DFT results

1. tetragonal ordered CsCl0.5Br0.5 (P4/mmm, no. 123): HSE06@PBE calculated band gap 5.55 eV
2. Heusler MnFe2Ge: GGA-PBE (remark: not the ground state; without LO-TO splitting) top optical phonon 264 cm⁻¹
3. tetragonal PrPd2Sb2 (I4/mmm, no. 139): PBE+U density of states within about 0.2 eV of the Fermi level 1.185 states/eV per atom, spin polarisation near the Fermi level 71.53 %, largest spin moment on one atom 2.167 μB
4. AlB2As3 (P3m1), +0.8% biaxial strain in the (0001) plane: DFT-LDA density of states within about 0.4 eV of the Fermi level 0.207 states/eV per atom, energy relative to the unstrained cell 1.988 meV/atom, mean in-plane stress, positive in tension 2.369 GPa
5. B19 TiPt (Pmma): DFT-LDA calculated band gap 0.00 eV
6. beta-tin-type InSb (I-4m2): WC density of states within about 0.2 eV of the Fermi level 0.415 states/eV per atom, mean Fermi velocity 11.76 10⁵ m/s
7. cubic SrPbTi2O6 (Fm-3m, no. 225): PW91 (remark: doubtful) hole mass (harmonic mean over directions) 1.401 m_e
8. tetragonal SrSnO2 (P4mm, no. 99): rVV10 mean electron mass 0.73 electron masses
9. tetragonal InHF2 (P4/mmm, no. 123), biaxial ε∥ = -0.8%, (001) plane: PBEsol+D3(BJ) mean electron mass 0.29 electron masses
10. rutile SnO2 (P42/mnm): PBE0@PBE calculated smallest direct gap 3.442 eV [measured: band gap = 3.6 eV (n-type)]
11. In4SbAs3 (P-43m), +3.38% shear strain between [110] and [001]: GGA-PBEsol mean distance to the nearest neighbour 2.663 Å, shortest distance from In to its first shell of neighbours 2.645 Å, longest distance from In to its first shell of neighbours 2.787 Å
12. β-LiGaO2, uniaxially strained by -1.5% along [010]: HSE06@PBE calculated band gap 5.05 eV [measured: unstrained LiGaO2 (orthorhombic, Pna21): band gap = 5.6 eV]
13. tetragonal GeP2Te4 (I-4m2, no. 119), at p = 4 GPa: GGA-PBE (remark: doubtful) density of states within about 0.2 eV of the Fermi level 0.529 states/eV per atom
14. orthorhombic FeCoPdNi (Pmmm, no. 47), constrained to the FePtPdNi lattice: GGA-PBE density of states within about 0.2 eV of the Fermi level 0.794 states/eV per atom, mean Fermi velocity 3.066 10⁵ m/s, spin polarisation near the Fermi level -64.16 %, largest spin moment on one atom 2.971 μB
15. tetragonal MnS (I-4m2, no. 119): GGA-PBEsol volume 19.2 Å³ per atom [measured: MnS (F-43m): volume = 21.95 Å³/atom (diffraction)]
16. cubic ScRu (Pm-3m, no. 221), constrained to the TiRu lattice: MS2 density of states within about 0.2 eV of the Fermi level 0.564 states/eV per atom, mean Fermi velocity 7.463 10⁵ m/s
17. cuprite-type Ag2O, under +3.6% shear between [001] and [110]: GGA-PBE lowest optical phonon at the zone centre (negative if imaginary) 44.19 cm⁻¹
18. trigonal GaAl2Sb3 (P3m1, no. 156): GGA-PBE volume 30.2 Å³ per atom
19. MoSTe (R3m): r2SCAN+rVV10 volume 21.4 Å³ per atom
20. trigonal Nb2C (P-3m1, no. 164), at p = 6 GPa: LAK density of states within about 0.2 eV of the Fermi level 0.281 states/eV per atom, mean Fermi velocity 3.729 10⁵ m/s
21. tetragonal GeZrO4 (P-4m2, no. 115): BLYP (remark: doubtful) hole mass (harmonic mean over directions) 1.690 m_e
22. tetragonal Mg4CGe (P4/mmm, no. 123): GGA-PBE energy of formation 0.12 eV per atom
23. SmRuSi (P4/nmm), +0.8% biaxial strain in the (001) plane: GGA-PBEsol volume 19.8 Å³ per atom [measured: unstrained SmRuSi (P4/nmm): volume = 19.50 Å³/atom (diffraction)]
24. monoclinic Nb8CN7 (C2/m, no. 12), uniaxially strained by +0.5% along [100]: r²SCAN lattice constant a 10.39 Å, lattice constant b 5.962 Å, lattice constant c 7.596 Å, density 8.253 g/cm³, mean distance to the nearest neighbour 2.205 Å, shortest distance from Nb to its first shell of neighbours 2.201 Å
25. rhombohedral Zn2GaAl3O8 (R-3m, no. 166): GGA-PBEsol lattice constant a 5.749 Å, lattice constant c 14.24 Å, density 5.005 g/cm³, mean distance to the nearest neighbour 1.930 Å
26. orthorhombic Cu3AsP2Cl2 (Fmm2, no. 42): GGA-PBE volume 20.8 Å³ per atom
27. orthorhombic Cd5S2Se2Te (Imm2, no. 44): HSE06@PBE calculated smallest direct gap 1.088 eV
28. monoclinic Ge2BiSbS5 (Cm, no. 8), uniaxially strained by -0.5% along [001]: GGA-PBEsol volume 23.0 Å³ per atom
29. 4H diamond (C) (P63/mmc): WC elastic Debye temperature 2227 K [measured: C (diamond, Fd-3m): Debye temperature = 1860 K]
30. triclinic SrV2P4O14 (P-1, no. 2), uniaxially strained by +1.5% along [010]: r²SCAN largest spin moment on one atom 1.866 μB
31. rhombohedral Rb3Au3Sb2 (R-3m, no. 166): MACE-MPA-0 (machine-learned potential) volume 35.0 Å³ per atom [measured: volume = 32.49 Å³/atom (diffraction)]
32. rock-salt PbTe (Fm-3m), +2% uniaxial strain along [001]: GFN1-xTB (tight binding) energy relative to the unstrained cell 11.27 meV/atom, uniaxial stress, positive in tension 5.728 GPa